First-principles data

formula  symmetry  case  theory  remark  result  experiment
scheelite-type MoSrO4  -  +3% uniaxial strain along [001], other dimensions held  PET-MAD-S 1.6 (machine-learned potential)  -  elastic strain energy 4.028 meV atom⁻¹; uniaxial stress σ (positive in tension) 2.893 GPa  -
Al3Cu3Ir2  P-6m2, no. 187  at 8 GPa  DFT (PBE)  -  mean atomic volume 14 Å³ per atom  -
L10 MnGa  -  -  DFT (PBEsol)  not the ground state  density ρ 8.114 g cm⁻³; mean distance to the closest neighbouring atom 2.567 Å; a 2.780 Å; c-axis length 3.300 Å; ⟨d⟩ from the Ga site to its 12 NNs 2.638 Å  -
B2NP  Amm2, no. 38  at 3 GPa  r2SCAN+D4  -  mean atomic volume 12 Å³ per atom  -
chalcopyrite GaCuTe2  -  -  HSEsol  -  calculated band gap 1.3 eV  band gap 1.23 eV (chalcopyrite)
HfNi5  F-43m  +3% uniaxial strain along [110]  DFT (PBE)  -  electronic DOS in a window of about ±0.2 eV centered on the Fermi energy 1.150 states/eV per atom; elastic strain energy 7.499 meV atom⁻¹; uniaxial stress σ (positive in tension) 6.390 GPa  -
CdI2-type PtSe2  -  -  DFT-LDA  -  mean atomic volume 19 Å³ per atom  volume 20.18 Å³/atom (diffraction)
Ta3Ti2HfN6  Pmm2, no. 25  -  DFT (PBE)  -  electronic DOS in a window of about ±0.4 eV centered on the Fermi energy 0.419 states/eV per atom  -
YNiC2  Amm2  -  WC  -  electronic DOS in a window of about ±0.2 eV centered on the Fermi energy 0.322 states/eV per atom; mean Fermi speed 3.540 10⁵ m/s  -
CaMgCl4  C2/m  +2% uniaxial strain along [010], other dimensions held  PET-OMAD-S+D3(BJ) (machine-learned potential)  without LO-TO splitting  highest optical phonon frequency at Γ 321 1/cm  -
GaIn3Sb4  P-43m, no. 215  -  DFT (PBE)  -  bulk modulus K 38 GPa  -
3C-SiC  F-43m, no. 216  +0.75% biaxial strain in the (110) plane  GFN1-xTB (tight binding)  -  mean atomic volume 11 Å³ per atom  unstrained SiC (F-43m): volume 10.35 Å³/atom (diffraction)
Sn2TiBa3O9  P-3m1, no. 164  -  DFT (PBEsol)  -  mean atomic volume 14 Å³ per atom  -
TiHf2SiO8  I-4m2, no. 119  -  revPBE  doubtful: it includes the strain energy of another functional's geometry  ΔEf -3.0 eV/atom  -
WC-type NbN  -  at 8 GPa  DFT (PBEsol)  -  electronic DOS in a window of about ±0.2 eV centered on the Fermi energy 0.118 states/eV per atom  -
MnP-type NiSi  -  -1.2% uniaxial strain along [001]  DFT (PBE)  -  lowest optical-branch frequency at the BZ center (negative for an imaginary mode) 150.0 1/cm  -